{"formula": "C2TaV", "sg": "P4mm", "xc": "rev-vdW-DF2", "electronic DOS in a window of about ±0.4 eV centered on the Fermi energy [states/eV per atom]": 0.468}
{"formula": "Al3Ga2N4P", "sg": "I-4m2", "xc": "PBEsol", "C33 [GPa]": 194.7, "C44 [GPa]": 115.2, "Poisson's ratio νH in the Hill approximation": 0.276, "Vickers hardness (empirical model) [GPa]": 12.97}
{"formula": "Cr2K2O8Sr", "sg": "R-3m", "xc": "PBEsol", "B0 [GPa]": 43}
{"formula": "AgAlAu2Te4", "sg": "I-42m", "xc": "r2SCAN", "lattice parameter a [Å]": 6.216, "unit-cell parameter c [Å]": 12.54}
{"formula": "MgRhZr", "sg": "Pnma", "case": "(001) face, 12.2 Å film", "xc": "LDA", "remark": "doubtful: it includes the strain energy of another functional's geometry", "surface energy per unit area [J/m²]": 2.1}
{"formula": "Ag4AuIn", "sg": "Cmmm", "case": "(100) face, 8.2 Å film", "xc": "r2SCAN+D3(BJ)+SOC", "remark": "doubtful: it includes the strain energy of another functional's geometry", "surface energy per unit area [J/m²]": 1.3}
{"formula": "Ba2AuN", "sg": "R-3m", "case": "As substituting for N, 1 in 13", "xc": "HSE06", "lattice parameter a [Å]": 4.115, "unit-cell parameter c [Å]": 23.95, "mean distance between the dopant and its 6 nearest neighbours [Å]": 3.136, "ΔV/V (per-atom volumes) [%]": 2.300}
{"formula": "C2Hf3N3Zr2", "sg": "R3m", "xc": "r2SCAN", "heat of formation [eV/atom]": -1.7}
{"formula": "Ga4NAs2Sb", "sg": "I-4", "case": "O substituting for N, 1 in 4", "xc": "optPBE-vdW", "remark": "doubtful: it includes the strain energy of another functional's geometry", "substitution energy [eV]": -2.0}
{"formula": "BaSrSi", "sg": "Pnma", "xc": "BLYP", "atomic volume [Å³ per atom]": 38}
{"formula": "Mg3RuZn8", "sg": "P3m1", "case": "neutral zinc vacancy defect (site 1 of 4), 36-atom cell, from the pure elements", "xc": "PET-OMAD-S (machine-learned potential)", "defect formation energy [eV]": 0.8}
{"formula": "InTeS2", "sg": "R-3m", "xc": "HSE06", "electronic DOS in a window of about ±0.2 eV centered on the Fermi energy [states/eV per atom]": 0.283, "mean Fermi velocity ⟨vF⟩ [10⁵ m/s]": 6.393}
{"formula": "plumbic oxide", "sg": "Pnma", "case": "tantalum substitutional on lead, 1 in 8", "xc": "r2SCAN", "electronic DOS in a window of about ±0.4 eV centered on the Fermi energy [states/eV per atom]": 0.080}
{"formula": "Ca2NbRu6Ta3", "sg": "I4mm", "xc": "HSE12s", "electronic DOS in a window of about ±0.4 eV centered on the Fermi energy [states/eV per atom]": 0.337, "mixing enthalpy with respect to P4/mmm CaNb2Ru3 and P4/mmm CaTa2Ru3 [meV atom⁻¹]": 0.532}
{"formula": "CsCuSe", "sg": "Cmcm", "case": "(100) face, 8.2 Å film", "xc": "HISS+SOC", "computed minimum direct band gap [eV]": 1.548}
{"formula": "Pt2CuZn", "sg": "I4/mmm", "case": "(100) surface, 9.9 Å film", "xc": "r2SCAN", "average nearest-neighbour interatomic distance [Å]": 2.619, "height difference between the highest and lowest nuclei in the film [Å]": 7.976, "shortest interatomic distance [Å]": 2.588}
{"formula": "Ba2Pt6SnGe", "sg": "C2/m", "case": "neutral Ba vacancy, 30-atom cell, from the pure elements", "xc": "HSE06", "remark": "doubtful: it includes the strain energy of another functional's geometry", "defect formation energy [eV]": 4.4}
{"formula": "Mg14GaSn", "sg": "Amm2", "case": "neutral Mg interstitial, 32-atom cell, from the pure elements", "xc": "PBEsol", "defect formation energy [eV]": 1.3}
{"formula": "Mo2STe3", "sg": "Pmn2_1", "xc": "r2SCAN+rVV10", "atomic volume [Å³ per atom]": 24}
{"formula": "zirconium boride", "case": "thin (10-11)-oriented layer, about 13 Å thick, with Ti for the outermost Zr", "xc": "PBEsol", "work function [eV]": 4.7}
{"formula": "Pd3S4", "sg": "Fd-3m", "case": "chlorine substitutional on sulfur, 1 in 32", "xc": "HISS", "electronic DOS in a window of about ±0.4 eV centered on the Fermi energy [states/eV per atom]": 0.252}
{"formula": "CCr2Si2Y2", "sg": "C2/m", "xc": "HSE06", "electronic DOS in a window of about ±0.4 eV centered on the Fermi energy [states/eV per atom]": 0.293}
{"formula": "CdMg3O7Zn3", "sg": "Cm", "case": "neutral magnesium vacancy defect (site 1 of 3), 28-atom cell", "xc": "r2SCAN", "remark": "doubtful: the run may have ended in a false, metastable or unconverged electronic or spin state", "total spin magnetic moment of the cell [μB]": 0.000}
{"formula": "HfSb4Sr2Zr", "sg": "P2/m", "xc": "HSE06", "remark": "doubtful", "electronic DOS in a window of about ±0.4 eV centered on the Fermi energy [states/eV per atom]": 0.134}
{"formula": "Mo2NbTa2VW2", "sg": "Cmcm", "xc": "PBEsol", "atomic volume [Å³ per atom]": 16}
{"formula": "Fe4MgSn6", "sg": "I-42m", "case": "(100) face, 9.8 Å film", "xc": "HISS", "computed band-gap energy [eV]": 0.0}
{"formula": "C4HfMoZr2", "sg": "R3m", "case": "neutral zirconium antisite on the hafnium site, 32-atom cell, from the pure elements", "xc": "HSE06", "remark": "doubtful: it includes the strain energy of another functional's geometry", "defect formation energy [eV]": -0.2}
{"formula": "ZrNbNiSi2", "sg": "C2/m", "case": "(001) surface, 8.2 Å film", "xc": "HSE06", "computed band-gap energy [eV]": 0.0}
{"formula": "Ir2Pt", "case": "thin (010)-oriented layer, about 12 Å thick", "xc": "PBEsol", "work function [eV]": 5.7}
{"formula": "Pt2S3Se3Ta", "sg": "P3m1", "case": "neutral sulfur vacancy defect (site 2 of 3), 36-atom cell", "xc": "HSEsol", "electronic DOS in a window of about ±0.4 eV centered on the Fermi energy [states/eV per atom]": 0.249}
{"formula": "magnesium tetraboride", "sg": "Pnma", "experimental value": "a = 5.464, b = 4.428, c = 7.472 Å (diffraction, on the paper's own axes)", "xc": "r2SCAN", "lattice parameter a [Å]": 5.482, "lattice constant b [Å]": 4.380, "unit-cell parameter c [Å]": 7.400}
{"formula": "BiIn3Te6", "case": "neutral Te-on-In antisite (6-fold site) in a sheet, 40-atom cell", "xc": "r2SCAN", "remark": "doubtful", "work function [eV]": 4.3}